DFT results

In2GaAlO6 (P-6m2, no. 187) by GW (G₀W₀@PBE) → computed band gap 3.1 eV
Ti2ZnSn (Pmmm, no. 47) by PET-OMat-S (machine-learned potential) → shear modulus (Hill average) 51.87 GPa, Young's modulus (Hill average) 133.2 GPa, Poisson's ratio (Hill average) 0.285, longitudinal speed of sound in a polycrystal 5.091 km/s, transverse speed of sound in a polycrystal 2.793 km/s, elastic Debye temperature 357.3 K
MoRh9 (P-6m2, no. 187) by r²SCAN → density of states within about 0.2 eV of the Fermi level 1.411 states/eV per atom
InSc3Al2N6 (P3m1) by SCAN → hole mass (harmonic mean over directions) 0.642 m_e
Zr3Si3N8 (R3, no. 146) by r2SCAN+rVV10 → hole mass (harmonic mean over directions) 1.532 m_e
HfTiSbP (P-3m1), P3m1 order with 10% unlike pairs by PBE → volume 19 Å³/atom
NaLi7O4 (Cm), -0.5% biaxial strain in the (010) plane by HSE06@PBE → computed smallest direct gap 6.097 eV
FeCoNi2 (R3m, no. 160), 6 GPa by PBEsol → volume 10 Å³/atom
Zn6Te5S (P31m) by Stillinger-Weber (force field) (remark: without LO-TO splitting) → highest zone-center phonon frequency 413 cm-1
WMo2 (Fmmm, no. 69), sheared by +3.6% between the [100] and [001] axes by PBEsol → density of states within about 0.2 eV of the Fermi level 0.573 states/eV per atom, mean Fermi velocity 7.275 10⁵ m/s, energy relative to the unstrained cell 7.707 meV/atom, shear stress 4.438 GPa
SrGaGeH (P3m1, no. 156), (10-10) biaxial strain, ε = -2% by PBE → lattice constant c 4.928 Å, density 5.001 g/cm³, mean distance to the nearest neighbour 2.142 Å, shortest distance from H to its first shell of neighbours 1.794 Å, longest distance from H to its first shell of neighbours 1.794 Å, strain normal to the (10-10) plane 0.945 %
Li2CuBi (Fm-3m, no. 225), 8 GPa by PET-MAD-S 1.6 (machine-learned potential) → lowest optical phonon at the zone centre (negative if imaginary) 59.77 cm⁻¹
B2PN (P-4m2, no. 115) by GFN1-xTB (tight binding) → lowest optical phonon at the zone centre (negative if imaginary) 387.7 cm⁻¹
AuCuSn2 (P-3m1, no. 164), [1-100] axis strained uniaxially by +1.5% by PBEsol → density of states within about 0.2 eV of the Fermi level 0.321 states/eV per atom, energy relative to the unstrained cell 0.446 meV/atom, uniaxial stress, positive in tension 0.688 GPa
LiScCoH5 (P4/nmm, no. 129), (001) biaxial strain, ε = +3% by PW91 (remark: doubtful: the gap is so narrow that the bands may be crossed or inverted) → computed band gap 0.1 eV
L10 MnPd by PBEsol (remark: not the ground state) → net magnetic moment 2.2 μB/atom
FeI3O9 (P63, no. 173) by PBEsol (remark: not the ground state) → largest spin moment on one atom 3.849 μB; vs experiment: ordered moment = 4.08 μB (for Fe, 1.6 K, neutron powder diffraction)
Sc2InGaO6 (R3, no. 146) by PBEsol → formation energy -2.7 eV/atom
Cs2CO3 (cesium carbonate) (P63/mcm, no. 193), with the lattice vectors of Tl2CO3 by r²SCAN → mean electron effective mass 0.52 m_e
GaAl6P7 (Cm, no. 8), (010) biaxial strain, ε = -2% by r²SCAN → lattice constant a 16.53 Å, lattice constant b 3.924 Å, lattice constant c 9.291 Å, density 2.665 g/cm³, mean distance to the nearest neighbour 2.339 Å, shortest distance from Ga to its first shell of neighbours 2.338 Å
rutile titanium dioxide by PBE → computed smallest direct gap 1.851 eV; vs experiment: smallest direct gap = 3.2 eV (rutile)
KMgYN2 (P-4m2), at 2 GPa by PBEsol → lattice constant a 4.070 Å, lattice constant c 6.104 Å, density 2.962 g/cm³, mean distance to the nearest neighbour 2.370 Å, shortest distance from Mg to its first shell of neighbours 2.220 Å, longest distance from Mg to its first shell of neighbours 2.220 Å
L12 Ni3Pt (Pm-3m, no. 221) by MACE-MPA-0 (machine-learned potential) → longitudinal speed of sound in a polycrystal 5.164 km/s, transverse speed of sound in a polycrystal 2.713 km/s, elastic Debye temperature 392.2 K
NaCl-type aluminum antimonide by PBEsol → density 5.354 g/cm³, mean distance to the nearest neighbour 2.847 Å, lattice constant a 5.693 Å, mean distance from the Sb site to its 6 nearest neighbours 2.847 Å; vs experiment: AlSb (F-43m): density = 4.3 g/cm³
Janus SnSSe (P3m1) by LDA (remark: without LO-TO splitting) → highest zone-center phonon frequency 310 cm-1
MgHfSi2O7 (C2, no. 5), [010] axis strained uniaxially by +1.5% by PBE → volume 12 Å³/atom
TiTaO4 (P-4m2, no. 115) by PBE → density of states within about 0.2 eV of the Fermi level 0.707 states/eV per atom, spin polarisation near the Fermi level 83.14 %, largest spin moment on one atom 0.691 μB
TaNb3As2Bi2 (Pmm2), +1.5% uniaxial strain along [001] by WC → volume 20 Å³/atom
TiVMoN3 (P3m1, no. 156) by PBE → formation energy -1.0 eV/atom
AuAgGa4 (Pmn21, no. 31), (010) biaxial strain, ε = +0.8% by PBEsol → density of states within about 0.4 eV of the Fermi level 0.325 states/eV per atom, energy relative to the unstrained cell 0.791 meV/atom, mean in-plane stress, positive in tension 0.993 GPa
ZnIn2Se4 (C2) by SevenNet-0+D3(BJ) (machine-learned potential) → volume 27 Å³/atom; vs experiment: ZnIn2Se4 (I-4): volume = 26.60 Å³/atom (diffraction)
Sr2PbNbO6 (Fm-3m, no. 225) by PBEsol → formation energy -2.4 eV/atom